Task: estimate the DFT-PBEsol result for AlGaO3 (Cm).
Answer: mean distance from Al to its 4 nearest neighbours 1.847 Å

Q: What does DFT-PBEsol give for the neutral Vac(Ge) defect (next to 2 Ge and 2 Si) in Ge2Si7C (Cm, no. 8) (30-atom host supercell)?
A: The mean outward shift of the defect site's first shell of neighbours is -0.368 Å and the largest shift of a host atom is 0.604 Å.

Q: What does DFT (LDA) give for HfSn2S5Se (Cm, no. 8) (remark: doubtful: the gap is so narrow that the bands may be inverted)?
A: The electron effective mass is 0.59 m_e.

Task: estimate the DFT-PBEsol result for the (11-20) surface of TaWMoP3 (P3m1) (4.8 Å film).
Answer: surface energy 2.49 J/m2

Q: What does PBE+D3(BJ) give for a two-dimensional structure of Nb4FeSe8 (C2/m, no. 12) (layer count 1)?
A: The work function is 5.40 eV.

Task: estimate the PW91 result for a (001)-oriented film of Y2Al3As2 (≈14-Å-thick layer with the outermost As substituted by Bi, indices in the ordered crystal's lattice basis).
Answer: density of states within about 0.2 eV of the Fermi level 0.350 states/eV per atom

Q: What does DFT-PBEsol give for a RuNiAl3(110) slab (I4mm, no. 107) (8.6 Å thick layer)?
A: The mean distance to the nearest neighbour is 2.460 Å, the distance between the film's outermost nuclei is 6.731 Å and the shortest distance between two atoms is 2.351 Å.

Task: estimate the SevenNet-l3i5 (machine-learned potential) result for a sheet of Pb2SeS (remark: doubtful: the cell and its end members may not have kept one structure).
Answer: energy of mixing from PbSe and PbS as such sheets 7.260 meV/atom

Q: What does DFT-PBE give for iron triantimonide skutterudite?
A: The density of states within about 0.4 eV of the Fermi level is 0.731 states/eV per atom, the spin polarisation near the Fermi level is -67.74 % and the largest spin moment on one atom is 0.972 μB.

Q: What does PET-OMat-S (machine-learned potential) give for the (110) surface of HfNiSi (F-43m) (6.1 Å film)?
A: The surface energy is 2.21 J/m2.

Task: estimate the DFT-PBE result for a dhcp aluminium(10-10) slab (9.9 Å thick layer).
Answer: surface energy 0.86 J/m2
When Al (Fm-3m) is measured, the mean surface energy is 1.08 J/m² (solid at melting point).

Q: What does DFT-PBEsol give for a PtPdSi(100) slab (I-4m2, no. 119) (6.1 Å thick layer) (remark: doubtful)?
A: The density of states within about 0.2 eV of the Fermi level is 0.229 states/eV per atom.

Q: What does DFT-PBE give for a ZrTiN(010) slab (Cmmm, no. 65) (15.4 Å thick layer)?
A: The mean distance to the nearest neighbour is 2.149 Å, the distance between the film's outermost nuclei is 14.39 Å and the shortest distance between two atoms is 2.096 Å.

Q: What does DFT-PBEsol give for YZrRu2Cu2 (P3m1)?
A: The formation energy is -0.24 eV/atom.

Q: What does DFT-PBEsol give for Zn5S2Se2Te (Imm2, no. 44)?
A: The formation energy is -0.64 eV/atom.

Task: estimate the DFT-PBE result for the neutral Te(Pt) defect in 1T-platinum ditelluride (tellurium-rich, 27 atoms/cell) (remark: doubtful: it includes the strain energy of another functional's geometry).
Answer: formation energy 1.37 eV

Q: What does PET-OMat-S+D3(BJ) (machine-learned potential) give for In3Ga2As3Sb2 (R3m, no. 160)?
A: The lowest optical phonon at the zone centre (negative if imaginary) is 25.44 cm⁻¹.

Task: estimate the PBE+D3(BJ) result for a (110)-oriented film of muriate of potash (KCl) (ca. 8 Å thick, outermost potassium exchanged for sodium).
Answer: electron affinity 2.34 eV

Task: estimate the DFT-PBE result for an orthorhombic distrontium silicide(010) slab (Pnma, no. 62) (10.3 Å thick layer).
Answer: ionization potential 2.59 eV

Task: estimate the HSE06@PBE result for MgZn5O6 (P3m1, no. 156).
Answer: theoretical widest gap near the Fermi level 2.725 eV and theoretical gap between filled and empty levels 2.725 eV

Q: What does WC give for the Al(Si) defect (site 2 of 7) in Si7C6Ge (Cm, no. 8) (14.3% Al substitution) (remark: doubtful)?
A: The density of states within about 0.4 eV of the Fermi level is 0.107 states/eV per atom.

Q: What does DFT-PBEsol give for GaAlNP (Cm, no. 8) (remark: without LO-TO splitting)?
A: The highest zone-center phonon is 575 cm-1.

Task: estimate the DFT-PBE result for a hexagonal GdH3O3(0001) slab (5.4 Å thick layer).
Answer: magnetic moment 1.00 μB/atom

Q: What does Stillinger-Weber (force field) give for a two-dimensional structure of MoWS4 (remark: doubtful: the cell and its end members may not have kept one structure)?
A: The energy of mixing from MoS2 and WS2 as such sheets is 0.067 meV/atom.

Task: estimate the GFN1-xTB (tight binding) result for boron nitride (BN) (F-43m, no. 216).
Answer: shear modulus (Hill average) 359.3 GPa, Young's modulus (Hill average) 824.6 GPa, elastic constant C11 752.0 GPa, elastic constant C12 208.6 GPa, elastic constant C44 433.3 GPa and Poisson's ratio (Hill average) 0.147
Experimentally, it has a shear modulus of 405 GPa (cubic, polycrystal, 298 K), a Young's modulus of 847 GPa (cubic), a C11 of 820 GPa (cubic, 298 K), a C12 of 190 GPa (cubic, 298 K), a C44 of 480 GPa and a Poisson's ratio of 0.12 (single crystal, dense-aggregate value from single-crystal elastic constants).

Task: estimate the SCAN result for the (110) surface of ScInN2 (P4/mmm) (11.4 Å film).
Answer: theoretical smallest direct gap 0.947 eV

Q: What does DFT-PBEsol give for a PtCoGeSi(110) slab (P4mm, no. 99) (4.6 Å thick layer)?
A: The work function is 5.05 eV.

Q: What does DFT-PBEsol give for beta-niobium subnitride?
A: The density of states within about 0.4 eV of the Fermi level is 0.416 states/eV per atom.

Q: What does DFT-r2SCAN give for Fe6PtPd (P4/mmm, no. 123)?
A: The density of states within about 0.4 eV of the Fermi level is 0.875 states/eV per atom, the spin polarisation near the Fermi level is -72.52 % and the largest spin moment on one atom is 3.047 μB.

Task: estimate the PW91 result for a TiSiC2(11-20) slab (P3m1, no. 156) (8.0 Å thick layer).
Answer: ionization potential 4.17 eV

Q: What does RPBE give for a neutral Ag-on-Ga antisite in chalcopyrite AgGaS2 (I-42d) (32-atom cell) (remark: doubtful: the moment doesn't fit the electron count, so bands are partly filled on this k-mesh)?
A: The theoretical widest gap near the Fermi level is 1.351 eV and the theoretical gap between filled and empty levels is 0.000 eV.
As measured, undoped AgGaS2 (I-42d) has a band gap of 2.7 eV (77 K, photoluminescence excitation).

Task: estimate the DFT-PBEsol result for a CrB-type scandium monosilicide(001) slab (Cmcm, no. 63) (5.5 Å thick layer).
Answer: mean distance to the nearest neighbour 2.575 Å, distance between the film's outermost nuclei 3.843 Å and shortest distance between two atoms 2.372 Å